{"formula": "SnS2 (stannic sulfide)", "sg": "Fd-3m", "xc": "phonons at Γ and the response to a field (r2SCAN)", "static dielectric constant ε_s (AMSET input)": 12.6, "effective polar-optical-phonon (POP) energy [meV]": 33}
{"formula": "ZrSnTe4", "sg": "Cmc21", "xc": "derived from AMSET without the carriers' screening of phonons (r2SCAN's bands fitted to HSE06's, with spin-orbit coupling), and from the phonons' Boltzmann equation (r2SCAN+rVV10)", "maximum p-type thermoelectric figure of merit at 900 K (κ_L scaled from 300 K)": 0.7}
{"formula": "α-iron(II) sulphate", "xc": "r2SCAN+U", "calculated VBM–CBM gap [eV]": 3.27}
{"formula": "Sc6OsBi2", "sg": "P-62m", "xc": "r2SCAN meta-GGA", "magnetic moment per atom [μ_B/atom]": 0.00}
{"formula": "SrCa3O4", "sg": "Pm-3m", "xc": "r2SCAN meta-GGA", "bulk modulus K [GPa]": 110}
{"formula": "LiMg2GaSe4", "sg": "I-42m", "xc": "r2SCAN+rVV10", "bulk modulus K [GPa]": 45}
{"formula": "chalcopyrite silver selenogallate", "sg": "I-42d", "xc": "r2SCAN meta-GGA", "density [g/cc]": 5.60, "signed distance to the hull of all other phases (positive above) [meV atom⁻¹]": -40, "cohesive energy per atom [eV per atom]": 3.23, "measured": "density = 5.84 g/cm³ (chalcopyrite, X-ray), cohesive energy = 3.651 eV per atom (mass spectrometry)"}
{"formula": "MnP-type chromium(III) phosphide", "case": "spin-restricted", "xc": "r2SCAN meta-GGA", "volume [A^3/atom]": 12.0, "measured": "CrP (Pnma): volume = 12.47 Å³/atom (diffraction)"}
{"formula": "Ba2GeTe2Se2", "sg": "P21/m", "xc": "r2SCAN+rVV10", "bulk modulus K [GPa]": 30}
{"formula": "Cr3Rh7", "sg": "C2/m", "xc": "r2SCAN meta-GGA", "heat of formation [eV per atom]": -0.14}
{"formula": "CdBeS2", "sg": "I-42d", "xc": "perturbation theory (r2SCAN)", "optical dielectric constant (AMSET input)": 5.4}
{"formula": "InSiSe3", "sg": "P-31m", "xc": "r2SCAN, of the electrons alone, at long wavelengths", "optical anisotropy Δn": 0.549, "refractive index (RI)": 2.772}
{"formula": "AgAl3As2Te2", "sg": "P-4m2", "xc": "r2SCANh", "low-frequency dielectric constant": 9.4}
{"formula": "HfZr2N3", "sg": "P-3m1", "case": "spin-orbit: if heavy", "xc": "Ziman's formula (on r2SCAN's electron-phonon coupling, with PBEsol's spin-orbit correction)", "d ln ρ_e-ph/dT at T = 300 K (r2SCAN, SOC-corrected where applicable) [% per K]": 0.415}
{"formula": "V3MoO6", "sg": "R3", "xc": "r2SCAN+U, with HSE06's ε∞", "maximum zone-center phonon frequency with LO-TO splitting [1/cm]": 691}
{"formula": "Zr3SiO8", "sg": "I-42m", "xc": "r2SCANh", "ε_inf": 4.41, "lowest Γ-point optical vibrational wavenumber [1/cm]": 132, "maximum zone-center phonon frequency with LO-TO splitting [1/cm]": 941}
{"formula": "La3YO6", "sg": "R-3", "xc": "HSE06 hybrid DFT", "volume [A^3/atom]": 17.4}
{"formula": "Mg3Hg2Se5", "sg": "I-4m2", "xc": "HSE06 hybrid DFT", "magnetic moment per atom [μ_B/atom]": 0.00}
{"formula": "ZrSnTe", "sg": "P4/nmm", "xc": "r2SCAN meta-GGA", "mean interband contribution to Im ε between 800 and 2500 nm": 10.0, "⟨σ_abs⟩/V over the 700–1350 nm band for a small sphere in H₂O [μm² per μm³]": 3.2, "⟨σ_abs⟩/V over the 400–700 nm band for a small sphere in H₂O [μm² per μm³]": 9.2}
{"formula": "Zr3RuO", "sg": "Cmcm", "xc": "r2SCAN meta-GGA", "bulk modulus K [GPa]": 167}
{"formula": "LaGaTeO6", "sg": "P312", "xc": "r2SCAN meta-GGA", "magnetic moment per atom [μ_B/atom]": 0.00}
{"formula": "Sc3Ir2Cu", "sg": "Cmmm", "xc": "r2SCAN meta-GGA", "magnetic moment per atom [μ_B/atom]": 0.00}
{"formula": "Ba4LaO5", "sg": "I4", "xc": "phonons alone in r2SCAN, at 300 K", "electron mean free path λ at 300 K (r2SCAN, with any SOC correction) [nm]": 7.1, "phonon-limited electrical resistivity at 300 K [micro-ohm cm]": 49.33}
{"formula": "Ca3Zn", "sg": "Cmcm", "xc": "DFT (PBEsol)", "heat of formation [eV per atom]": -0.11}